Simulation summary

With HSE06 hybrid DFT, we obtain for CrSnF7 (space group P21/c) a calculated smallest direct gap of 5.21 eV.

Calculations on LiAgF4 (space group C2/c) with HSE06 hybrid DFT yield a calculated smallest direct gap of 3.45 eV and a calculated E_g^SOC of 3.32 eV.

Calculations on Ag2CrO4 (space group Fddd) with HSE06 hybrid DFT yield a calculated smallest direct gap of 1.66 eV and a calculated E_g^SOC of 1.65 eV. In the lab, Ag2CrO4 (Pnma) shows a band gap of 1.8 eV (295 K, optical absorption edge).

With HSE06 hybrid DFT, we obtain for ordered Nd2Te0.5Se2.5 (space group I-4) (remark: 4f levels left out) a calculated smallest direct gap of 1.72 eV.

Calculations on BaCa2N2 (space group P-3m1) with HSE06 hybrid DFT yield a calculated smallest direct gap of 2.07 eV.

With HSE06 hybrid DFT, we obtain for Tl2Ca2O5 (space group Cmc21) a calculated smallest direct gap of 2.46 eV, a calculated E_g^SOC of 2.17 eV, a D_calc of 7.45 g/cm3 and an energy above the convex hull of competing phases of -2 meV/atom.

Calculations on Ca2(O2)(OH)2 (space group R-3m) with HSE06 hybrid DFT yield a calculated smallest direct gap of 4.92 eV.

Calculations on Cd17Al2Si6O32 (space group P-1) with r2SCAN meta-GGA yield a calculated smallest direct gap of 1.87 eV.

With HSE06 hybrid DFT, we obtain for (As4S4)(S8)4 (space group C222) a calculated smallest direct gap of 2.78 eV.

With HSE06 hybrid DFT, we obtain for K2GeAs2 (space group Ibam) a calculated smallest direct gap of 1.71 eV and a calculated E_g^SOC of 1.58 eV.

With HSE06 hybrid DFT, we obtain for Ag2MgSiS4 (space group I-42m) a calculated smallest direct gap of 2.73 eV.

Calculations on Ag2CdSnSe2S2 (space group P21) with HSE06 hybrid DFT yield a calculated smallest direct gap of 1.16 eV.

With HSE06 hybrid DFT, we obtain for triclinic CaGe2O5 a calculated smallest direct gap of 4.64 eV, a calculated E_g^SOC of 4.61 eV, a D_calc of 4.82 g/cm3 and an energy above the convex hull of competing phases of 3 meV/atom. As measured, CaGe2O5 (phase not stated) has a density of 4.86 g/cm³.

With HSE06 hybrid DFT, we obtain for CaMgBiI (space group R-3m) a calculated smallest direct gap of 2.13 eV and a calculated E_g^SOC of 1.27 eV.

With HSE06 hybrid DFT, we obtain for VP2O6 (space group C2/c) a calculated smallest direct gap of 4.14 eV.

Calculations on TeSe (space group P3221) with HSE06+D3 yield a calculated smallest direct gap of 0.87 eV, a calculated E_g^SOC of 0.66 eV, a D_calc of 6.14 g/cm3 and an energy above the convex hull of competing phases of 1 meV/atom. In the lab, Se0.5Te0.5 (alloy, P3121) shows an optical gap of 0.75 eV (approximate, nominal composition, optical absorption).